β-LiAl (Fd-3m), at 15 GPa; PBEsol; electron-phonon coupling strength λ 0.219; mean free path of electrons at 300 K 15.92 nm
wurtzite boron phosphide; PBEsol on HSE06 bands with spin–orbit coupling (remark: doubtful); μ<sub>n</sub> (directional avg., T = 300 K) 3414 cm²/Vs; electron mobility (⊥ c, 300 K) 2717 cm²/Vs; c-axis electron mobility at 300 K 4809 cm²/Vs; electron mobility parallel to the applied stress at 300 K 4809 cm²/Vs; average electron mobility perpendicular to the stress at 300 K 2717 cm²/Vs; directionally averaged hole mobility at 300 K 1958 cm²/Vs; vs measured: BP (F-43m): electron mobility 40 cm²/(V s) (300 K); BP (adamantine, F-43m): hole mobility 500 cm²/(V s) (300 K, Hall mobility); BP (zincblende, F-43m): electron mobility 120 cm²/(V s) (300 K, drift mobility)
hcp Mg (P63/mmc), at 6 GPa; r2SCAN; near-Fermi-level density of states (DOS, window half-width ≈ 0.2 eV) 0.336 states/eV per atom; mean Fermi speed 9.848 10⁵ m/s; isotropically averaged Drude plasma energy 7.279 eV; bare in-plane plasma frequency ω<sub>p</sub>,ab 7.109 eV; intraband plasma frequency ω<sub>p</sub> (E ∥ c) 7.609 eV; directionally averaged resistivity–mean free path product 10.39 10⁻¹⁶ Ω m²
copper gallium diselenide (I-42d), cell parameters taken from CuInSe<sub>2</sub>; PBEsol; mean distance to the closest neighbouring atom 2.493 Å; mean distance between the gallium site and the 4 closest atoms 2.523 Å
NaNCO (R3m), +1% isotropic strain within the (11-20) plane; r2SCAN; (11-20) out-of-plane strain -0.891 %
TiIr<sub>3</sub> (I4/mmm); revPBE (remark: doubtful: it includes the strain energy of another functional's geometry); formation energy from the elements -0.56 eV per atom
AlB<sub>2</sub>N<sub>2</sub>P (P3m1), -3% isotropic strain within the (0001) plane; PBEsol; C<sub>44</sub> 42.39 GPa; E(ε) − E(0) 24.72 meV per atom; direction-averaged in-plane stress σ<sub>ip</sub> (positive for tension) -12.85 GPa; Poisson's ratio (Voigt–Reuss–Hill average) 0.338; longitudinal wave velocity of the polycrystalline aggregate 10.04 km/s; shear sound speed (polycrystalline) 4.969 km/s
YAlN<sub>2</sub> (P3m1); PET-OMat-S (machine-learned potential); incompressibility 129 GPa
zinc-blende boron nitride; r2SCAN; hole effective mass (harmonic mean over directions) 0.503 m₀
geikielite (magnesium titanate) (R-3); GLLB-SC; theoretical direct band gap 6.040 eV; vs measured: band gap 3.7 eV (geikielite)
MgHg<sub>2</sub>S<sub>3</sub> (I-4m2); LDA (remark: doubtful: it includes the strain energy of another functional's geometry); formation energy from the elements -0.69 eV per atom
Ag (Fm-3m), +3% shear strain between [110] and [001]; r2SCAN; theoretical electronic band gap 0.00 eV; vs measured: unstrained Ag (Fm-3m): band gap 0 eV (a metal, no gap)
calcium carbide (I4/mmm); MACE-MPA-0 (machine-learned potential); modulus of rigidity (Hill average) 21.59 GPa; modulus of elasticity (Hill average) 58.29 GPa; C<sub>11</sub> 106.8 GPa; C<sub>12</sub> 43.10 GPa; C<sub>13</sub> 19.72 GPa; C<sub>33</sub> 219.8 GPa
zinc telluride, uniaxial strain ∥ [111]: +2%; vdW-DF-C09; electron band mass 0.08 m₀; vs measured: unstrained ZnTe (cubic, F-43m): electron mass 0.122 m_e
beta-cobalt aluminide, +1.6% (001) biaxial strain, out-of-plane dimension fixed; PBEsol; ρ<sub>0λ</sub> within the basal plane 16.26 10⁻¹⁶ Ω m²; ρ<sub>0λ</sub> along c 18.64 10⁻¹⁶ Ω m²; E(ε) − E(0) 7.791 meV per atom; direction-averaged in-plane stress σ<sub>ip</sub> (positive for tension) 6.622 GPa
GaBAsSb (R3m), +1.6% biaxial strain in the (0001) plane; PBEsol; lowest ω<sub>opt</sub>(Γ) (< 0 if imaginary) 70.20 cm⁻¹